Computed values

| compound | space group | functional | formation energy from the elements [eV atom⁻¹] | lab value |
|---|---|---|---|---|
| Zn2CuIrLi2 | P3m1 | DFT-r2SCAN | -0.2 | - |
| UNBr | I4/mmm | r2SCAN+rVV10 | -1.8 | - |
| cubic ZrO2 | Fm-3m | DFT-HSE06 | -3.5 | ZrO2 (monoclinic, P21/c): formation enthalpy -258.1 kcal/mol |
| LiGeI3 | P3m1 | r2SCAN+D4 | -0.7 | - |
| AuRbBr4 | P2_1/c | DFT-r2SCAN | -0.9 | formation enthalpy -497.5 kJ/mol (isoperibol solution calorimetry) |
| SnP | P6_3/mmc | optB86b-vdW | 0.1 | - |
| TlNaCl2 | R-3m | DFT-r2SCAN | -1.6 | - |
| LaBTe3 | R32 | rev-vdW-DF2 | -0.4 | - |